Calculated properties

[DFT-PBE] CaCu2Ge2 [I4/mmm], keeping the CaCu2Si2 lattice: theoretical VBM–CBM gap = 0.0 eV
[DFT-PBEsol] BiNbO6Pb2 [P4/mmm]: mass per unit volume = 8.995 g cm⁻³, mean nearest-neighbour distance = 2.222 Å, a-axis lattice constant = 4.222 Å, unit-cell parameter c = 8.413 Å, average nearest-neighbor distance at the 12-coordinate Pb site = 2.983 Å
[DFT (LDA)] Ag2AuCo [Pmm2], ferromagnetic (010) planes stacked antiferromagnetically: net magnetic moment μ = 0.0 μB per atom
[DFT-PBEsol] 4H-zinc monosulfide [P6_3mc]: hole conductivity effective mass (directional harmonic mean) = 0.392 m₀; vs measured: ZnS (phase not stated): hole mass = 0.58 m_e (300 K, zincblende and wurtzite not distinguished)
[DFT-PBE] LaOSbZn [P4/nmm] (remark: doubtful: the gap is so narrow that the bands may be crossed or inverted): theoretical direct band gap = 0.111 eV
[DFT-r2SCAN] yttrium oxytungstate [Cmce] (remark: doubtful): effective mass of electrons = 0.47 m₀
[SevenNet-l3i5 (machine-learned potential)] B3GaP2Sb2 [R3m]: modulus of rigidity (Hill average) = 53.34 GPa, E_VRH = 135.3 GPa, elastic tensor component C11 = 174.0 GPa, elastic tensor component C12 = 69.70 GPa, elastic tensor component C13 = 45.64 GPa, elastic tensor component C33 = 205.3 GPa
[PBE+SOC] LiCrRu2 [Fm-3m]: density of states within about 0.2 eV of the Fermi energy = 0.826 states/eV per atom, avg. Fermi velocity vF = 3.370 10⁵ m/s
[DFT-PBEsol] In2AlGaAs4 [P3m1], at 6 GPa: theoretical direct band gap = 0.354 eV
[DFT-r2SCAN] GST-124, 2D slab (remark: doubtful): effective mass of electrons = 0.11 m₀
[revPBE+D3(BJ)] lithium gallium diselenide [R3m]: volume = 22 Å³ per atom; vs measured: LiGaSe2 (Pna21): volume = 22.98 Å³/atom (diffraction)
[DFT-PBE] Co2MoTa4W [P4/mmm]: a-axis lattice constant = 4.471 Å, unit-cell parameter c = 6.326 Å, mass per unit volume = 14.72 g cm⁻³, mean nearest-neighbour distance = 2.737 Å, d_min(Mo–first shell) = 2.736 Å, first-shell Mo bond distance (max.) = 2.736 Å
[PET-MAD-S 1.6 (machine-learned potential)] indium(II) selenide, 2D slab: mean 2D Young's modulus = 50.29 N/m
[DFT (LDA)] Cs2F6FeTl [Fm-3m]: net magnetic moment μ = 0.5 μB per atom
[MACE-MPA-0 (machine-learned potential)] Sn2ZrHfO6 [R3m]: modulus of rigidity (Hill average) = 45.59 GPa, E_VRH = 120.9 GPa, elastic tensor component C11 = 213.3 GPa, elastic tensor component C12 = 108.0 GPa, elastic tensor component C13 = 71.27 GPa, elastic tensor component C33 = 146.8 GPa
[DFT-PBEsol] ordered In0.5Ga0.5N [Cm], (010)-plane biaxial strain: -0.75%: volume = 13 Å³ per atom